Computed values

Crystal; Space group; System; Theory; Remark; Result; experiment
GeSb2STe3; R3m, #160; Ge(Te)^0 center (next to 6 Sb), 28-atom simulation cell, with respect to the elemental phases; DFT-r2SCAN; doubtful: it includes the strain energy of another functional's geometry; formation energy 1.2 eV; -
LaC2; -; (001) film, about 13 Å thick, with I for the outermost C; DFT-PBEsol; -; "mean distance to the nearest neighbour 2.019 Å; height between the outermost atoms 13.03 Å; distance from a replaced site to the nearest atom of the rest of the film 2.249 Å"; -
sodium hexafluorophosphate (NaPF6); Fm-3m, #225; (001) facet, film thickness 7.8 Å; PBE0@PBE; -; electron affinity 1.5 eV; -
W2MoS6; -; sheet; DFT (LDA); -; electron affinity 4.3 eV; -
niobium molybdenum nitride (NbMoN2); P-6m2, #187; (11-20) facet, film thickness 8.8 Å; DFT-PBEsol; -; work function 4.2 eV; -
chromium silicon tritelluride (CrSiTe3); R-3, #148; I(Te) center, 1 in every 18 substituted; rev-vdW-DF2+U; doubtful; net spin moment of the cell 19 μB; -
ordered In0.5Al0.25Ga0.25P0.5As0.5; Fmm2, #42; -; DFT-PBEsol; -; "transverse speed of sound in a polycrystal 2.766 km/s; elastic Debye temperature 318.1 K"; -
potassium hexafluorotitanate(IV) (K2TiF6); P-3m1, #164; (10-10) facet, film thickness 4.9 Å; DFT-r2SCAN; -; surface energy 0.3 J/m²; -
scandium indium aluminum oxide (ScInAl2O6); R3, #146; Mo(Sc) center, 1 in every 4 substituted; DFT-PBE; -; "calculated widest gap near the Fermi level 2.644 eV; calculated gap between filled and empty levels 0.562 eV"; -
Nb3WS3Se4Te; Cm, #8; -; DFT (LDA); -; "density of states within about 0.4 eV of the Fermi level 0.609 states/eV per atom; energy of mixing from W4S3Se4Te and Nb4S3Se4Te in the Cm structure 0.872 meV/atom"; -
ordered W0.6Mo0.4; C2/m, #12; (001) facet, film thickness 5.0 Å; DFT-PBEsol; -; surface energy 3.7 J/m²; -
ordered PtGe0.5Si0.5; Pmc21, #26; (010) facet, film thickness 18.3 Å; DFT-PBE; -; "mean distance to the nearest neighbour 2.430 Å; distance between the film's outermost nuclei 16.79 Å; shortest distance between two atoms 2.342 Å"; -
rutile VO2; P42/mnm; (100) surface, 11.4 Å film; DFT-PBEsol; -; "mean distance to the nearest neighbour 1.844 Å; distance between the film's outermost nuclei 11.04 Å; shortest distance between two atoms 1.745 Å"; -
Ti2CN; R-3m, #166; (11-20) facet, film thickness 7.6 Å; DFT-PBE; -; work function 3.6 eV; -
Ga3Al3Sb2P4; Cm, #8; -; PBE+D3(BJ); doubtful; hole mass (harmonic mean over directions) 0.366 m_e; -
HfTiN; Cmmm; (100) surface, 6.9 Å film; PET-MAD-S 1.6 (machine-learned potential); -; surface energy 2.2 J/m²; -
KCNS; Pbcm, #57; -; r2SCANh; -; "calculated widest gap near the Fermi level 5.228 eV; calculated gap between filled and empty levels 5.228 eV"; -
zinc-blende indium monophosphide; -; (110) facet, film thickness 10.4 Å; PET-OMat-S (machine-learned potential); -; surface energy 0.6 J/m²; surface energy 0.86 J/m² ((110) face, fracture surface energy)
ordered Ga0.5Al1.5O3; Cm, #8; Vac(O)^0 center (site 1 of 6), 30-atom simulation cell, with respect to the elemental phases; DFT-PBEsol; -; formation energy 6.6 eV; -
Fe4Mn2CoPt; P4/mmm; -; optB88-vdW; -; net magnetic moment 2.1 μB per atom; -
Ti2Nb2CN3; I4/mmm; -; DFT-PBEsol; -; volume 10 Å³ per atom; -
Nb3MoCrN5; P3m1; -; DFT-PBEsol; -; density of states within about 0.4 eV of the Fermi level 0.422 states/eV per atom; -
MgFeClI2Br; -; sheet; DFT-HSE06; doubtful; electron affinity 4.0 eV; -
half-Heusler TaRuSb; -; Sb(Ta)^0 center, 24-atom host supercell; HSE06@PBE; -; "calculated widest gap near the Fermi level 0.874 eV; calculated gap between filled and empty levels 0.874 eV"; -
ordered Hg0.5Cd0.5S; P63mc, #186; Se(S) center (next to 3 Cd and 1 Hg), 1 in every 16 substituted; DFT-HSE06; -; "calculated widest gap near the Fermi level 1.149 eV; calculated gap between filled and empty levels 1.149 eV"; -
intermetallic CuInAl; -; slab model of the (110) surface, roughly 9 angstroms thick; r2SCAN+D3(BJ); -; work function 4.5 eV; -
tungsten molybdenum silicide (W2MoSi6); C222, #21; (001) facet, film thickness 6.6 Å; DFT-PBEsol; -; "mean distance to the nearest neighbour 2.520 Å; distance between the film's outermost nuclei 4.509 Å; shortest distance between two atoms 2.438 Å"; -
gallium monoarsenide (GaAs); P3m1, #156; Vac(Ga)^0 center, supercell of 36 atoms, under gallium-rich conditions; DFT-PBE; doubtful; formation energy 3.0 eV; -
SrCu2O3; Cmmm; (100) surface, 5.9 Å film; DFT-PBEsol; -; "mean distance to the nearest neighbour 1.999 Å; distance between the film's outermost nuclei 4.046 Å; shortest distance between two atoms 1.855 Å"; -
intermetallic FeCoNi; P3m1, #156; -; DFT-PBE; -; net magnetic moment 1.6 μB per atom; Fe0.3333Co0.3333Ni0.3333 (alloy, Fm-3m): saturation moment per atom 1.7 μB (5 K, SQUID magnetometry)
intermetallic NiPt; -; slab model of the (110) surface, ~12 Å thick ({100} of the parent cubic lattice); DFT-PBE; -; "density of states within about 0.2 eV of the Fermi level 1.509 states/eV per atom; spin polarisation near the Fermi level -56.61 %; largest spin moment on one atom 0.814 μB"; -
MgZn2S3; Cc; (010) surface, 11.5 Å film; DFT (LDA); -; ionization potential 6.2 eV; -